First-principles data

Compound & Symmetry & Case & experimental value & Functional & Remark & Result \\
\hline
triclinic copper(II) metavanadate (101) surface & - & - & - & r2SCAN+U+rVV10 & - & surface energy γ 0.7 J/m2 \\
Zn$_{2}$PdO$_{4}$ (zinc palladium oxide) & P4$_{1}$22 & - & - & HSE06 & - & calculated band gap 2.9 eV \\
WCoIr2 & Cmcm & - & - & r2SCAN & - & ΔH$_{f}$ -0.2 eV per atom \\
intermetallic ErPt & Pm-3m & - & - & r2SCAN & - & cell volume per atom 20 A^3/atom \\
Mn2GaO6 & Pbcn & neutral O vacancy & - & r2SCAN & - & net magnetic moment of the vacancy supercell relative to the pristine supercell 2 μ_B \\
tantalum(V) oxide & C2/m & - & Ta2O5 (Pmmm): volume = 12.73 Å³/atom (diffraction) & r2SCAN+rVV10 & - & cell volume per atom 14 A^3/atom \\
Th$_{4}$N$_{5}$H (001) surface & P2/m & - & - & r2SCAN & - & r2SCAN-calculated energy of nondissociative adsorption of NH$_{3}$ -0.68 eV \\
NaSc₂HfTaN₅ & Cm & (201)-oriented surface & - & r2SCAN & - & surface energy γ 1.4 J/m2 \\
Sc3Ta2Pb2B8 & Pmmm & - & - & r2SCAN & - & net magnetic moment μ 0.0 μB/atom \\
nickel(II) tellurite & Pbca & V$_\text{O}$ (q = 0) defect, O-rich growth conditions & - & r2SCAN+U & - & defect formation enthalpy ΔH$_{f}$ 3.1 eV \\
KInO$_{2}$ (potassium indium oxide) & R-3m & - & - & r2SCAN+rVV10 & - & ρ 5.40 g cm⁻³; energy relative to the most stable decomposition products -136 meV per atom; cohesive energy 4.20 eV per atom \\
PdZr$_{8}$As$_{4}$Te$_{8}$ & R-3m & - & - & r2SCAN & - & shear modulus 33 GPa; elastic modulus 83 GPa \\
PrC12Br2 & Immm & - & - & r2SCAN+rVV10 & with most of the surface rearranged & proportion of the equilibrium particle surface occupied by the dominant facet type 87 %; flatness of the equilibrium crystal habit 18.53; elongation of the crystal's equilibrium form 1.26; Wulff shape sphericity Ψ 0.29 \\
Cs$_{17}$Pr$_{18}$CuS$_{36}$ (cesium praseodymium copper sulfide) & Amm2 & - & - & HSEsol & - & ρ 4.52 g cm⁻³; energy relative to the most stable decomposition products 21 meV per atom \\
Rb$_{2}$Ga$_{2}$Se$_{3}$ (rubidium gallium selenide) & C2/m & - & - & r2SCAN+rVV10 & - & shear modulus 17 GPa; elastic modulus 43 GPa \\
Nb2IrAl3 & P63/mmc & - & - & r2SCAN & - & compression modulus 186 GPa \\
Ce(CO$_{3}$)(OH)$_{2}$ & P2$_{1}$ & - & - & HSE06 & - & calculated band gap 2.5 eV \\
AgIr(SO$_{4}$)$_{2}$ & C2/m & - & - & r2SCAN & - & ρ 5.42 g cm⁻³; energy relative to the most stable decomposition products -4 meV per atom; cohesive energy 4.30 eV per atom \\
Zn8Sb15IF64 & Cm & - & - & rev-vdW-DF2 & - & net magnetic moment μ 0.0 μB/atom \\
CaB$_{3}$N (101) surface & P4/mbm & - & - & r2SCAN & - & surface energy γ 1.2 J/m2 \\
Tl4SeCl2 & I-42d & (110) surface & - & r2SCAN+rVV10 & - & surface energy γ 0.3 J/m2 \\
Mg$_{2}$HfO$_{4}$ (magnesium hafnium oxide) & P4$_{1}$22 & (112) face & - & r2SCAN+rVV10 & - & surface energy γ 1.8 J/m2 \\
intermetallic CuPb$_{2}$Bi$_{2}$ & P4/mnc & NM calculation & - & r2SCAN & - & calculated band gap 0.0 eV \\
intermetallic ScPd$_{3}$ (0001) surface & P6$_{3}$/mmc & - & - & r2SCAN & - & WF 4.5 eV \\
NaNdO2 & I41/amd & - & - & r2SCAN & 4f moments left out & net magnetic moment μ 0.0 μB/atom \\
SnV4O12 & C2 & - & - & HSE06 & - & calculated direct band gap 4.34 eV; calculated band gap with SOC 4.22 eV \\
NiTh$_{2}$N$_{3}$ (nickel thorium nitride) & Immm & (013) face & - & r2SCAN+rVV10 & - & WF 3.5 eV \\
MnSbF$_{9}$ & P-3 & - & - & r2SCAN+rVV10 & - & cell volume per atom 12 A^3/atom \\
Ta2BSe2 & R-3m & - & - & r2SCAN+rVV10 & - & shear modulus 43 GPa; elastic modulus 107 GPa \\
LiTa(BO$_{3}$)$_{2}$ & R-3 & - & - & r2SCAN & - & compression modulus 70 GPa \\
Rb$_{4}$La$_{4}$Ta$_{7}$ReO$_{28}$ (111) surface & Cm & - & - & r2SCAN & - & surface energy γ 0.8 J/m2 \\
pyrite-type platinum dibismuthide & Pa-3 & - & - & r2SCAN+rVV10 & - & compression modulus 98 GPa \\